Calculated properties

When Y2RhGa in P4/mmm is calculated with r2SCAN, the formation energy is -0.76 eV per atom.
We ran r2SCAN on RhPd2 in Immm and found that its formation energy is 0.06 eV per atom.
When CaLa2N in P-3m1 is calculated with r²SCAN+rVV10, the formation energy is -0.77 eV per atom.
When C6H34B20N2O2 in P-1 is calculated with r²SCAN+rVV10, the formation energy is -0.22 eV per atom.
We ran r2SCAN on Ba6Sr10Ca in P-31m and found that its formation energy is 0.06 eV per atom.
We ran r2SCAN on LiZnGaF6 in P42nm and found that its formation energy is -2.89 eV per atom.
We ran r2SCAN on Ba2SrBiO6 in P-31c and found that its formation energy is -2.11 eV per atom.
When Sm3Co2Ge4 in C2/m is calculated with r2SCAN, the formation energy is -0.72 eV per atom.
We ran r2SCAN on FePd3 in R-3m and found that its formation energy is -0.09 eV per atom. As measured, FePd3 (Pm-3m) has a formation enthalpy of -63.99 kJ/mol (high-temperature direct synthesis calorimetry).
When Y4SiSe2 in Cmcm is calculated with r²SCAN+rVV10, the formation energy is -1.43 eV per atom.
We ran r2SCAN on La2Mg4RhPd in Amm2 and found that its formation energy is -0.51 eV per atom.
We ran r²SCAN+rVV10 on SrCdInCl5 in C2/c and found that its formation energy is -1.79 eV per atom.
When Hf2TiAl3 in P63/mmc is calculated with r2SCAN, the formation energy is -0.42 eV per atom.
We ran r2SCAN on MnPd6Au2 in C2/m and found that its formation energy is -0.22 eV per atom.
When Ru2CrAl in P4/mmm is calculated with r2SCAN, the formation energy is -0.33 eV per atom.
We ran r2SCAN on TaTcIrGa in F-43m and found that its formation energy is -0.61 eV per atom.
We ran r2SCAN on AcPtPuO6 in P-31c and found that its formation energy is -2.45 eV per atom.
When Sc3ZnAl in Cmcm is calculated with r2SCAN, the formation energy is -0.35 eV per atom.
When Tl2AgNp3S8 in Cm is calculated with r²SCAN+rVV10, the formation energy is -1.21 eV per atom.
We ran r²SCAN+rVV10 on V2CAs2 in R-3m and found that its formation energy is -0.43 eV per atom.
We ran r2SCAN on Mg2Pd5Sn in Pbam and found that its formation energy is -0.67 eV per atom.
We ran r2SCAN on CrP2F in Cmcm and found that its formation energy is -0.91 eV per atom.
When Sc5Au2Si2 in Cmce is calculated with r2SCAN, the formation energy is -0.81 eV per atom.
When Li4CdZnSn2 in P-4m2 is calculated with r2SCAN, the formation energy is -0.36 eV per atom.
When Ni21Pt2B6 in Fm-3m is calculated with r2SCAN, the formation energy is -0.19 eV per atom.
We ran r2SCAN on Sr2Pb(OH)8 in P21/c and found that its formation energy is -1.55 eV per atom.
When Ca2TaWO6 in P21/m is calculated with r²SCAN+U, the formation energy is -2.99 eV per atom.
We ran r²SCAN+U on Eu2FeSbO7 in Imma and found that its formation energy is -2.50 eV per atom.
When K3OAt in Pm-3m is calculated with r²SCAN+rVV10, the formation energy is -1.36 eV per atom.
When Ba3Fe10SnO20 in C2/m is calculated with r²SCAN+U, the formation energy is -2.01 eV per atom.
When Zr3NiRhPdAl3 in P-6 is calculated with r2SCAN, the formation energy is -0.81 eV per atom.
We ran r2SCAN on VMnRuIr in F-43m and found that its formation energy is -0.42 eV per atom.